Simulation summary

We ran HSE12s on CoPtAgCu in Pmm2, orthorhombic (cell parameters taken from CoNiAgCu) and found that its computed band gap is 0.00 eV.
When CuZnGa2 in Cmcm (-3% biaxial strain in the (010) plane) is calculated with DFT (PBEsol), the computed band gap is 0.00 eV.
We ran DFT-LDA on BaAgIn₆ in P4/mmm, tetragonal and found that its formation energy is -0.32 eV/atom.
When Sr₂WTiO₆ in C2/m, monoclinic is calculated with r2SCAN meta-GGA, the volume is 12.3 Å³/atom.
We ran DFT (PBEsol) on MnPt₂Sn in Fm3̄m, cubic and found that its formation energy is -0.32 eV/atom.
When Ti₇CoCu₈ in Pmm2, orthorhombic (+1.5% [001] uniaxial strain) is calculated with WC, the computed band gap is 0.00 eV.
We ran r2SCAN meta-GGA on rock-salt zirconium nitride (remark: doubtful) and found that its elastic constant C11 is 559.2 GPa, its Poisson's ratio (Hill average) is 0.251 and its longitudinal speed of sound in a polycrystal is 8.085 km/s. As measured, it has a C11 of 471 GPa (295 K, neutron scattering) and a Poisson's ratio of 0.25.
We ran r2SCAN meta-GGA on MgVH₆ in R3̄m, rhombohedral and found that its formation energy is 0.32 eV/atom.